DFT results

At the PBE+D3(BJ) level, Ti2S3Se (P3m1) shows a volume per atom of 19.2 Å³/atom.
In experiments on unstrained LuNiSb (F-43m), the volume is 20.04 Å³/atom (diffraction). At the MACE-MPA-0 (machine-learned potential) level, half-Heusler LuNiSb (#216) (biaxially strained by +1.2% in the (111) plane) shows a volume per atom of 20.7 Å³/atom.
At the GFN1-xTB (tight binding) level, Mo3ReS8 (#6) (biaxially strained by +0.8% in the (001) plane) (remark: doubtful: it relaxed to a cell whose proportions differ from the given one's by over 8%) shows a theoretical E_gap of 0.00 eV.
At the PBEsol+U level, ScCu2InO4 (#12) shows a theoretical lowest direct band-gap energy E_dir of 1.411 eV.